rhombohedral Ga5N2As2Sb (R3m, rhombohedral) by r²SCAN -> atomic volume 19.0 Å^3/atom
trigonal magnesium zinc selenide (MgZnSe2) (P3m1, trigonal), at a pressure of 1.5 GPa by r²SCAN -> volumetric change -2.476 %
rhombohedral indium sulphide (R-3m, rhombohedral) by rVV10 (remark: doubtful: it relaxed to a cell whose proportions differ from the given one's by over 8%) -> enthalpy of formation -0.65 eV atom⁻¹; vs experiment: In2S3 (I41/amd): formation enthalpy -355.6 kJ/mol, or -0.7371 eV/atom (298 K)
orthorhombic Pd-Sn compound Pd3Sn (Pmmn, orthorhombic), keeping the Ag3Sn lattice by GGA-PBEsol -> mean nearest-neighbour distance 2.883 angstrom, average of the 12 shortest interatomic distances from the Pd site 2.953 angstrom
tetragonal Nb-Au compound Nb3Au2 (I4/mmm, tetragonal), uniaxially strained by +3% along [100] by PET-OMat-S (machine-learned potential) -> atomic volume 18.2 Å^3/atom; vs experiment: unstrained Nb3Au2 (I4/mmm): volume 17.34 Å³/atom (diffraction)
epsilon-FeSi-type nickel monosilicide, uniaxially strained by +2.4% along [001] by r²SCAN -> atomic volume 11.2 Å^3/atom; vs experiment: unstrained NiSi (Pnma): volume 12.10 Å³/atom (diffraction)
tetragonal strontium zinc oxide (Sr4ZnO5) (I4, tetragonal) by r²SCAN -> enthalpy of formation -2.60 eV atom⁻¹
Y4Ga2O (I4/mmm) by MACE-MPA-0 (machine-learned potential) -> atomic volume 23.2 Å^3/atom
trigonal MoTiS3Se (P3m1, trigonal) by optPBE-vdW -> atomic volume 20.0 Å^3/atom
Ta4Nb2Mo (Cmmm) by rSCAN -> average DOS within approximately ±0.4 eV of the Fermi level 0.901 states/eV per atom
tetragonal Pd-Mn compound PdMn8 (I4/mmm, tetragonal) by optB88-vdW -> average DOS within approximately ±0.2 eV of the Fermi level 1.313 states/eV per atom
trigonal platinum lead bismuth oxide (PtPbBiO6) (P312, trigonal), (0001) plane strained biaxially by +2.4% by LDA -> average DOS within approximately ±0.2 eV of the Fermi level 0.368 states/eV per atom
cubic Mg-Ti-Pd compound MgTiPd2 (Fm-3m, cubic) by BEEF-vdW -> compression modulus 117 GPa
monoclinic WSSe (Cm, monoclinic) by r²SCAN+D3(BJ) -> highest zone-center phonon frequency of the computed cell 418.5 cm-1
SnTaNbO6 (Cm), +0.5% biaxial strain in the (001) plane by HSE (remark: doubtful: two programs disagree under PBEsol) -> largest Sn–ligand distance in the first coordination shell 2.982 angstrom
AgCuCdSiSe4 (I-4) by SevenNet-0 (machine-learned potential) -> atomic volume 24.8 Å^3/atom
β-gallium mononitride by r²SCAN -> mean clamped-ion dielectric constant 5.505, polarization-averaged long-wavelength refractive index 2.346, refractive index difference ne − no 0.000; vs experiment: electronic permittivity 5.35 (zinc blende, single crystal, 300 K), refractive index 2.5 (zincblende, at 413 nm)
rhombohedral magnesium zinc oxide (Mg3Zn2O5) (R-3m, rhombohedral), at a pressure of 2 GPa by GGA-PBEsol -> lowest zone-center optical phonon frequency (negative if imaginary) 94.33 cm-1, mean κ_lat (T = 300 K) 10.60 W/m·K, κph(300 K) perpendicular to the c axis 12.38 W/m·K, κL along the c axis at room temperature 7.043 W/m·K, average lattice thermal conductivity of the isotopically pure crystal at room temperature 10.90 W/m·K
cubic barium indium oxide (Ba3InO) (Pm-3m, cubic) by TM -> atomic volume 32.5 Å^3/atom
trigonal scandium carbide (Sc3C2) (P-3m1, trigonal), at a pressure of 5 GPa by HSE (remark: without LO-TO splitting) -> highest Γ-point phonon frequency 648 cm-1
monoclinic cesium silver thorium sulfide (Cs2Ag2ThS4) (C2/m, monoclinic) by GGA-PBEsol (remark: doubtful) -> mh* (harmonic average over directions) 0.935 m_0
rhombohedral indium gallium aluminum nitride (InGaAl3N5) (R3m, rhombohedral) by CAM-B3LYP (remark: doubtful: the k-mesh, or the interpolation on it, may be too coarse) -> calculated electronic band gap 6.40 eV
rhombohedral Si5C2Ge3 (R3m, rhombohedral) by LDA -> average DOS within approximately ±0.2 eV of the Fermi level 0.165 states/eV per atom
BaSrRu4P4 (Cmmm) by r²SCAN -> enthalpy of formation -1.06 eV atom⁻¹
trigonal AlGeO3 (P-31m, trigonal) by BLYP -> conduction-band effective mass 0.41 m_0
trigonal Cu-Sn compound Cu2Sn3 (P-3m1, trigonal) by r²SCAN (remark: without LO-TO splitting) -> highest Γ-point phonon frequency 168 cm-1
monoclinic InCdCsBr2Cl4 (C2, monoclinic), keeping the CsZnInBr2Cl4 lattice by HSE -> calculated electronic band gap 4.63 eV
hexagonal Zr-Cu-In compound ZrCuIn (P63mc, hexagonal), keeping the ZrAuIn lattice by r²SCAN -> average DOS within approximately ±0.2 eV of the Fermi level 0.285 states/eV per atom
trigonal indium gallium aluminum phosphide (InGa4AlP6) (P3m1, trigonal) by GGA-PBEsol -> elastic modulus C13 41.32 GPa, elastic modulus C33 166.1 GPa, elastic modulus C44 41.00 GPa, νH 0.258, Vickers hardness (empirical model) 7.062 GPa, aggregate compressional wave velocity VP 5.993 km s⁻¹
SrCaNI (P-3m1), -1% biaxial strain in the (0001) plane by AM05 -> atomic volume 24.0 Å^3/atom
tetragonal Fe-Pd compound FePd3 (I4/mmm, tetragonal) by PBEsol+SOC -> total magnetic moment per atom 1.00 μB per atom; vs experiment: FePd3 (Cu3Au type, Pm-3m): saturation moment per atom 1 μB (approximate value)
rhombohedral Mn-Fe compound Mn3Fe5 (R32, rhombohedral) by GGA-PBEsol -> enthalpy of formation 0.09 eV atom⁻¹